Simulation summary

CuGaTeSe (No. 9) by PBEsol => bulk modulus B 63 GPa
HfTiCu (No. 123) by r2SCAN => E_f -0.1 eV/atom
Ru2RhCo (No. 10) by r2SCAN => V/N 13 Å^3/atom
Rb2PbCd2Se4 (No. 12), uniaxial [010] strain of +2% by PBEsol (remark: without LO-TO splitting) => highest phonon wavenumber at q = 0 (without LO–TO splitting) 197 1/cm
InGa2Al2Sb5 (I-4m2) by PET-OMAD-S (machine-learned potential) => G_Hill 25.43 GPa, aggregate Young's modulus Y (VRH) 64.73 GPa, elastic constant C11 87.09 GPa, elastic constant C12 19.51 GPa, elastic constant C13 35.97 GPa, elastic constant C33 69.96 GPa
β-Sn (I41/amd), +2% biaxial strain in the (110) plane by r2SCAN => calculated E_gap 0.0 eV [observed: unstrained Sn (I41/amd): band gap 0 eV (a metal, no gap)]
lead(II) telluride (PbTe) (No. 136), at the lattice parameters of HgTe by LDA+U+SOC => lowest optical phonon frequency at Γ (imaginary shown as negative) -56.56 1/cm
cinnabar-type CdTe (P3121), -0.5% uniaxial strain along [1-100] by Stillinger-Weber (force field) => E_strained − E_unstrained 0.058 meV/atom, stress along the uniaxial loading direction (positive for tension) -0.113 GPa
TaPt (No. 51) by PET-OMat-S (machine-learned potential) => G_Hill 90.49 GPa, aggregate Young's modulus Y (VRH) 240.3 GPa, ν_VRH 0.328, longitudinal sound velocity vl (polycrystalline) 4.323 km/s, transverse sound velocity vt of the polycrystalline aggregate 2.187 km/s, Debye temperature from elastic constants 286.7 K
MgZn2SeTe2 (No. 156), uniaxial [0001] strain of +3.6% by PET-OMAD-S (machine-learned potential) => orientation-averaged phonon thermal conductivity at 300 K 6.264 W/m·K, κ_lat ⊥ c at 300 K 6.441 W/m·K, κL along the c axis at 300 K 5.910 W/m·K, isotopically pure lattice thermal conductivity κ_pure at 300 K, averaged over x, y and z 6.470 W/m·K
Cs2MgC2O6 (No. 166) by optB88-vdW (remark: doubtful: it relaxed to a cell whose proportions differ from the given one's by over 8%) => E_f -2.1 eV/atom
ZnTaVO6 (P1), +3% biaxial strain in the (001) plane by HSE12 => calculated Eg (direct) 4.560 eV